intermetallic Hf6In5 (P63/mmc) by SevenNet-0 (machine-learned potential) → arithmetic mean of the Voigt and Reuss shear moduli 25.58 GPa, E_VRH 70.48 GPa, elastic stiffness coefficient c11 123.1 GPa, elastic stiffness coefficient c12 77.07 GPa, elastic stiffness coefficient c13 81.99 GPa, elastic stiffness coefficient c33 140.7 GPa
GeHfO8SiZr (I-4) by MACE-MPA-0 (machine-learned potential) → arithmetic mean of the Voigt and Reuss shear moduli 90.70 GPa, E_VRH 238.8 GPa, elastic stiffness coefficient c11 389.3 GPa, elastic stiffness coefficient c12 165.6 GPa, elastic stiffness coefficient c13 142.1 GPa, elastic stiffness coefficient c33 298.1 GPa
Ga5P2As2Sb (R3m) by GGA-PBE → arithmetic mean of the Voigt and Reuss shear moduli 15.88 GPa, E_VRH 43.83 GPa, elastic stiffness coefficient c11 85.88 GPa, elastic stiffness coefficient c12 67.57 GPa, elastic stiffness coefficient c13 27.54 GPa, elastic stiffness coefficient c33 130.7 GPa
Cd5ZnP2BiAs (Amm2) by PET-OMat-S (machine-learned potential) → arithmetic mean of the Voigt and Reuss shear moduli 13.64 GPa, E_VRH 35.98 GPa, highest zone-center phonon frequency of the computed cell 378.1 cm^-1, Poisson's ratio from the Hill-averaged bulk and shear moduli 0.319, v_L (polycrystal) 2.908 km s⁻¹, polycrystalline transverse sound velocity 1.500 km s⁻¹
scandium indium gallium oxide (Sc2InGaO6) (R3) by SevenNet-l3i5 (machine-learned potential) → arithmetic mean of the Voigt and Reuss shear moduli 69.23 GPa, E_VRH 182.7 GPa, highest zone-center phonon frequency of the computed cell 616.1 cm^-1, mixing energy relative to ScInO3 and ScGaO3 in the R32 structure -0.055 meV per atom, Poisson's ratio from the Hill-averaged bulk and shear moduli 0.319, v_L (polycrystal) 7.058 km s⁻¹
indium gallium aluminum arsenide (In3GaAlAs5) (R3m) by GGA-PBEsol → arithmetic mean of the Voigt and Reuss shear moduli 30.42 GPa, E_VRH 78.11 GPa, elastic stiffness coefficient c11 105.3 GPa, elastic stiffness coefficient c12 40.07 GPa, elastic stiffness coefficient c13 33.70 GPa, elastic stiffness coefficient c33 116.9 GPa
Hg4SeTe3 (P-43m) by Stillinger-Weber (force field) → arithmetic mean of the Voigt and Reuss shear moduli 15.23 GPa, E_VRH 41.01 GPa, highest zone-center phonon frequency of the computed cell 197.9 cm^-1, mixing energy relative to HgTe and HgSe in the F-43m structure 5.745 meV per atom, Poisson's ratio from the Hill-averaged bulk and shear moduli 0.346, v_L (polycrystal) 2.820 km s⁻¹
BiSbSnTe4 (P21/m) by LDA → arithmetic mean of the Voigt and Reuss shear moduli 26.79 GPa, E_VRH 66.02 GPa, Poisson's ratio from the Hill-averaged bulk and shear moduli 0.232
niobium molybdenum aluminum carbide (NbMoAlC) (P-6m2) by PET-OMAD-S (machine-learned potential) → arithmetic mean of the Voigt and Reuss shear moduli 107.4 GPa, E_VRH 267.1 GPa, elastic stiffness coefficient c11 292.1 GPa, elastic stiffness coefficient c12 91.65 GPa, elastic stiffness coefficient c13 124.2 GPa, elastic stiffness coefficient c33 296.3 GPa
MgSSeTe2Zn3 (Pm) by PET-OMat-S (machine-learned potential) → arithmetic mean of the Voigt and Reuss shear moduli 21.66 GPa, E_VRH 56.35 GPa, highest zone-center phonon frequency of the computed cell 326.6 cm^-1, mixing energy relative to Mg4SSeTe2 and Zn4SSeTe2 in the Pm structure 17.02 meV per atom, Poisson's ratio from the Hill-averaged bulk and shear moduli 0.301, v_L (polycrystal) 4.066 km s⁻¹
AlB4N5 (R3m) by GFN1-xTB (tight binding) → arithmetic mean of the Voigt and Reuss shear moduli 211.0 GPa, E_VRH 510.1 GPa, elastic stiffness coefficient c11 612.9 GPa, elastic stiffness coefficient c12 134.8 GPa, elastic stiffness coefficient c13 120.1 GPa
BaSrTiSnO6 (Pmmm) by rigid-ion Morse (force field) → arithmetic mean of the Voigt and Reuss shear moduli 90.88 GPa, E_VRH 229.2 GPa, highest zone-center phonon frequency of the computed cell 751.4 cm^-1
Ga6As2SbP3 (Cm) by MACE-MPA-0+D3(BJ) (machine-learned potential) → arithmetic mean of the Voigt and Reuss shear moduli 36.25 GPa, E_VRH 93.83 GPa, highest zone-center phonon frequency of the computed cell 355.6 cm^-1, mixing energy relative to Ga3AsSb2 and Ga3AsP2 in the Cmc21 structure 19.05 meV per atom
IrPtSi2 (Pmc21) by PET-OMAD-S (machine-learned potential) → arithmetic mean of the Voigt and Reuss shear moduli 83.74 GPa, E_VRH 220.8 GPa
Ga2In2STe3 (P3m1) by SevenNet-l3i5+D3(BJ) (machine-learned potential) → arithmetic mean of the Voigt and Reuss shear moduli 10.67 GPa, E_VRH 28.53 GPa, elastic stiffness coefficient c11 59.06 GPa, elastic stiffness coefficient c12 30.39 GPa, elastic stiffness coefficient c13 17.22 GPa, elastic stiffness coefficient c33 32.80 GPa
Ga2Al2SiO8 (Cm) by SevenNet-0 (machine-learned potential) → arithmetic mean of the Voigt and Reuss shear moduli 84.38 GPa, E_VRH 216.7 GPa, Poisson's ratio from the Hill-averaged bulk and shear moduli 0.284, v_L (polycrystal) 8.052 km s⁻¹, polycrystalline transverse sound velocity 4.421 km s⁻¹, elastic Debye temperature θ_D 673.5 K
Al2As5B3 (Cm) by PET-MAD-S 1.6+D3(BJ) (machine-learned potential) → arithmetic mean of the Voigt and Reuss shear moduli 73.43 GPa, E_VRH 176.6 GPa, highest zone-center phonon frequency of the computed cell 643.6 cm^-1, Poisson's ratio from the Hill-averaged bulk and shear moduli 0.203, Vickers hardness (empirical model) 11.09 GPa, v_L (polycrystal) 6.581 km s⁻¹
Y3InP3N (P4/mmm) by SevenNet-0 (machine-learned potential) → arithmetic mean of the Voigt and Reuss shear moduli 42.10 GPa, E_VRH 109.4 GPa, highest zone-center phonon frequency of the computed cell 316.3 cm^-1, Poisson's ratio from the Hill-averaged bulk and shear moduli 0.300, v_L (polycrystal) 5.556 km s⁻¹, polycrystalline transverse sound velocity 2.971 km s⁻¹
C12Si9TaZr2 (P31m) by SevenNet-l3i5 (machine-learned potential) → arithmetic mean of the Voigt and Reuss shear moduli 76.88 GPa, E_VRH 202.9 GPa, highest zone-center phonon frequency of the computed cell 839.4 cm^-1, mixing energy relative to TaSi3C4 and ZrSi3C4 in the P3m1 structure -22.77 meV per atom, Poisson's ratio from the Hill-averaged bulk and shear moduli 0.320, v_L (polycrystal) 8.067 km s⁻¹
Ge2O8SiSn (Pmmm) by rigid-ion Morse (force field) → arithmetic mean of the Voigt and Reuss shear moduli 134.8 GPa, E_VRH 346.5 GPa, highest zone-center phonon frequency of the computed cell 988.9 cm^-1, Poisson's ratio from the Hill-averaged bulk and shear moduli 0.285, v_L (polycrystal) 8.687 km s⁻¹, polycrystalline transverse sound velocity 4.764 km s⁻¹
SSe3TeZn5 (Imm2) by SevenNet-l3i5 (machine-learned potential) → arithmetic mean of the Voigt and Reuss shear moduli 20.66 GPa, E_VRH 55.29 GPa
Al2B3GaP6 (Cm) by PET-MAD-S 1.6+D3(BJ) (machine-learned potential) → arithmetic mean of the Voigt and Reuss shear moduli 77.48 GPa, E_VRH 185.8 GPa, highest zone-center phonon frequency of the computed cell 721.1 cm^-1, mixing energy relative to GaBP2 and AlBP2 in the R3m structure 0.340 meV per atom, Poisson's ratio from the Hill-averaged bulk and shear moduli 0.199, Vickers hardness (empirical model) 11.70 GPa
MgSiO3 (magnesium metasilicate) (R32) by MACE-MPA-0 (machine-learned potential) → arithmetic mean of the Voigt and Reuss shear moduli 117.1 GPa, E_VRH 295.2 GPa, elastic stiffness coefficient c11 355.7 GPa, elastic stiffness coefficient c12 151.5 GPa, elastic stiffness coefficient c13 101.6 GPa, elastic stiffness coefficient c33 426.0 GPa; vs experiment: MgSiO3 (Pnma): shear modulus 172.9 GPa (polycrystal, Brillouin scattering); MgSiO3 (phase not stated): Young's modulus 90 GPa (ceramic)
LaSi2TaO8 (I-4m2) by GGA-PBE → arithmetic mean of the Voigt and Reuss shear moduli 68.15 GPa, E_VRH 181.3 GPa, elastic stiffness coefficient c11 321.6 GPa, elastic stiffness coefficient c12 47.08 GPa, elastic stiffness coefficient c13 120.0 GPa
tantalum niobium nitride (Ta3NbN4) (Cmm2) by PET-MAD-S 1.6+D3(BJ) (machine-learned potential) → arithmetic mean of the Voigt and Reuss shear moduli 222.3 GPa, E_VRH 526.0 GPa, Poisson's ratio from the Hill-averaged bulk and shear moduli 0.183
S4SeSn4Te3 (P3m1) by PET-MAD-S 1.6+D3(BJ) (machine-learned potential) → arithmetic mean of the Voigt and Reuss shear moduli 14.72 GPa, E_VRH 38.19 GPa, elastic stiffness coefficient c11 83.96 GPa, elastic stiffness coefficient c12 38.50 GPa, elastic stiffness coefficient c13 14.52 GPa, elastic stiffness coefficient c33 29.25 GPa
lanthanum lutetium zirconium oxide (La3LuZr4O14) (R-3m) by GGA-PBEsol → arithmetic mean of the Voigt and Reuss shear moduli 88.31 GPa, E_VRH 226.0 GPa, highest zone-center phonon frequency of the computed cell 742.4 cm^-1
Ge3Si2Sn (P3m1) by PET-OMAD-S (machine-learned potential) → arithmetic mean of the Voigt and Reuss shear moduli 33.71 GPa, E_VRH 86.09 GPa, elastic stiffness coefficient c11 113.7 GPa, elastic stiffness coefficient c12 40.68 GPa, elastic stiffness coefficient c13 36.00 GPa, elastic stiffness coefficient c33 126.0 GPa
ReCoP (Pnma) by PET-OMat-S (machine-learned potential) → arithmetic mean of the Voigt and Reuss shear moduli 142.5 GPa, E_VRH 363.9 GPa, Poisson's ratio from the Hill-averaged bulk and shear moduli 0.277, v_L (polycrystal) 6.000 km s⁻¹, polycrystalline transverse sound velocity 3.334 km s⁻¹, elastic Debye temperature θ_D 484.0 K
ilmenite-type LN by MACE-MPA-0 (machine-learned potential) → arithmetic mean of the Voigt and Reuss shear moduli 30.88 GPa, E_VRH 81.44 GPa, elastic stiffness coefficient c11 170.3 GPa, elastic stiffness coefficient c12 72.11 GPa, elastic stiffness coefficient c13 20.67 GPa, elastic stiffness coefficient c33 127.9 GPa; vs experiment: LiNbO3 (R3c): shear modulus 68 GPa, Young's modulus 170 GPa
vacancy-ordered double perovskite Cs2SnCl6 (Fm-3m) by SevenNet-0 (machine-learned potential) → arithmetic mean of the Voigt and Reuss shear moduli 2.42 GPa, E_VRH 6.54 GPa, elastic stiffness coefficient c11 9.92 GPa, elastic stiffness coefficient c12 5.94 GPa, elastic stiffness coefficient c44 2.76 GPa, Poisson's ratio from the Hill-averaged bulk and shear moduli 0.350
Li2N8Pt3S (R-3m) by PET-MAD-S 1.6 (machine-learned potential) → arithmetic mean of the Voigt and Reuss shear moduli 64.25 GPa, E_VRH 169.2 GPa, elastic stiffness coefficient c11 227.9 GPa, elastic stiffness coefficient c12 109.7 GPa, elastic stiffness coefficient c13 98.35 GPa, elastic stiffness coefficient c33 334.4 GPa